Calculated properties

PET-OMat-S (machine-learned potential) run on Cd3MgS6Zn2 (P3m1), uniaxial [1-100] strain of -0.75% finished: strain-induced change in total energy = 0.226 meV atom⁻¹, applied uniaxial stress (σ > 0 for tension) = -0.419 GPa
MACE-MPA-0 (machine-learned potential) run on GeN4Sn2 (P21/m), uniaxial [001] strain of -1% finished: cell volume per atom = 15.5 Å^3/atom
MACE-MPA-0+D3(BJ) (machine-learned potential) run on CsReS4 (I41/amd) finished: shear modulus (VRH average) = 8.28 GPa, Young's modulus (Voigt–Reuss–Hill average) = 21.77 GPa, elastic stiffness c11 = 31.04 GPa, elastic stiffness c12 = 9.95 GPa, elastic stiffness c13 = 14.22 GPa, elastic stiffness c33 = 40.80 GPa
DFT-HSE06 run on gamma-cuprous bromide, (001) in-plane biaxial strain of +2% finished: calculated electronic band gap = 1.25 eV [experiment: unstrained CuBr (cubic, F-43m): band gap 2.94 eV (293 K)]
optB88-vdW run on N5NbTi4 (C2/m), (100) in-plane biaxial strain of +2.25% finished: calculated electronic band gap = 0.00 eV
PET-MAD-S 1.6 (machine-learned potential) run on γ-germanium(IV) nitride, (001) in-plane biaxial strain of +1.5% finished: cell volume per atom = 10.0 Å^3/atom
GLLB-SC run on chalcopyrite zinc silicon arsenide (I-42d) finished: CBM effective mass = 0.37 m_e
PET-OMAD-S (machine-learned potential) run on ilmenite-type lithium metaarsenate, (0001) in-plane biaxial strain of -0.8% finished: cell volume per atom = 9.6 Å^3/atom [experiment: unstrained LiAsO3 (R-3): volume 9.48 Å³/atom (diffraction)]
HSE06@PBE run on ordered Ge0.25Si0.75 (R3m), (0001) in-plane biaxial strain of +4.5% (remark: doubtful: a single step from semilocal orbitals may not be sound here) finished: calculated smallest direct gap = 0.334 eV
DFT-PBEsol run on ordered PdSi0.25Ge0.75 (Pm) finished: cell volume per atom = 15.5 Å^3/atom
SevenNet-0 (machine-learned potential) run on Ca2F6Mg (Immm) finished: cell volume per atom = 12.7 Å^3/atom
DFT-PBE run on ordered Mg0.5Zn0.5O (P3m1), uniaxial [1-100] strain of -0.5% finished: min. optical phonon freq. at Γ (imag. as negative) = 129.3 cm⁻¹, one-third of the trace of the high-frequency dielectric tensor = 3.767
SCAN run on TaTiSi2 (Pmmm) (remark: doubtful: it includes the strain energy of another functional's geometry) finished: heat of formation = -0.37 eV/atom
DFT-PBE run on ordered In0.75Ga0.25Te, atomically thin sheet, both in-plane lattice constants changed by +1.5% finished: conduction band minimum below the vacuum level = 4.30 eV
DFT-r2SCAN run on CoNiSi4 (P4/mmm) finished: density of states within about 0.2 eV of the Fermi energy = 0.176 states/eV per atom
DFT-PBE run on SnS (Fm-3m), on the lattice of SnSe finished: K_0 = 33 GPa [experiment: unstrained SnS (alpha): bulk modulus 36.6 GPa]